{"formula": "double perovskite LiLa2RuO6", "case": "uniaxially strained by +1.5% along [010], zero transverse strain", "xc": "PBE", "remark": "not the ground state", "largest spin moment on one atom [μB]": 1.481, "energy relative to the unstrained cell [meV/atom]": 1.012, "uniaxial stress, positive in tension [GPa]": 1.688, "observed": "unstrained LiLa2RuO6 (P21/c): ordered moment 2.2 μB (for Ru, give or take 0.2, by neutron diffraction)"}
{"formula": "Ga1 K2 Mn3 O8", "sg": "C2/m, no. 12", "xc": "PBE+U", "largest spin moment on one atom [μB]": 3.960}
{"formula": "Ba1 F7 Ni1 Sc1", "sg": "C2/c, no. 15", "xc": "PBE+U", "largest spin moment on one atom [μB]": 1.840}
{"formula": "Al8 Cd2 Gd1 Ir2", "sg": "Cmcm, no. 63", "xc": "PBE+U", "largest spin moment on one atom [μB]": 6.930}
{"formula": "Ca1 Mn2 O8 Sr3", "sg": "P4mm, no. 99", "xc": "PBE+U", "largest spin moment on one atom [μB]": 3.010}
{"formula": "B4 Cr1 Hf5 Ru10", "sg": "P4/m, no. 83", "xc": "PBE", "largest spin moment on one atom [μB]": 0.010}
{"formula": "Ba2 Co1 O8 P2", "sg": "C2/m, no. 12", "xc": "r2SCAN", "largest spin moment on one atom [μB]": 2.690}
{"formula": "Cl6 Ni1 Ti1", "sg": "R3, no. 146", "case": "biaxially strained by -3% in the (0001) plane", "xc": "rev-vdW-DF2", "largest spin moment on one atom [μB]": 1.374, "energy relative to the unstrained cell [meV/atom]": 10.31, "mean in-plane stress, positive in tension [GPa]": -2.289}
{"formula": "ilmenite-type MgMnO3", "xc": "PBE", "largest spin moment on one atom [μB]": 2.379, "observed": "ordered moment 2.527 μB (for Mn, 3 K, powder neutron diffraction)"}
{"formula": "Gd1 Lu1 O3", "sg": "P3m1, no. 156", "case": "with the lattice vectors of LaLuO3", "xc": "r2SCAN", "largest spin moment on one atom [μB]": 6.753}
{"formula": "Co1 Li2 Mn3 O8", "sg": "R-3m, no. 166", "xc": "LDA", "largest spin moment on one atom [μB]": 2.486}
{"formula": "O6 Pb1 Ru1 Sr2", "sg": "P4/mmm, no. 123", "xc": "PBEsol", "remark": "doubtful", "largest spin moment on one atom [μB]": 1.661}